Simulation summary

crystal & space group & system & experiment & method & remark & result \\
\hline
rhombohedral Sb & R-3m & -0.75% uniaxial strain along [1-100] & unstrained Sb (R-3m): highest zone-centre phonon 150.8 cm⁻¹ (single crystal, 290 K, femtosecond pump-probe reflectivity) & DFT-PBE & without LO-TO splitting & highest phonon wavenumber at q = 0 (without LO–TO splitting) 146 cm-1 \\
rhombohedral W4HfCN4 & R3m & - & - & DFT-PBE & doubtful: it includes the strain energy of another functional's geometry & formation energy from the elements -0.12 eV atom⁻¹ \\
orthorhombic Ba2CoAlO5 & Imma & - & - & PBE+U & - & net magnetization 0.00 μB per atom \\
orthorhombic Sr2CaTi3O9 & Cmmm & +1% uniaxial strain parallel to [010] & - & rigid-ion Morse (force field) & - & volume 11.9 Å³ per atom \\
trigonal Al2AsSb & P3m1 & - & - & DFT-PBEsol & - & lowest zone-center optical phonon frequency (negative if imaginary) 52.16 cm-1 \\
cubic Cs2PtAuF6 & Fm-3m & - & - & PW91 & - & calculated energy band gap 0.00 eV \\
B20 RuGe & P213 & -1% equibiaxial strain in (111) & unstrained RuGe (B20 cubic, P213): band gap 0.15 eV (ceramic, electrical resistivity) & DFT-PBE & doubtful: the gap is so narrow that the bands may be crossed or inverted & calculated Eg^dir 0.223 eV \\
InGa2YN4 & P3m1 & - & - & DFT (r2SCAN) & - & hole effective mass (harmonic mean over directions) 0.699 mₑ \\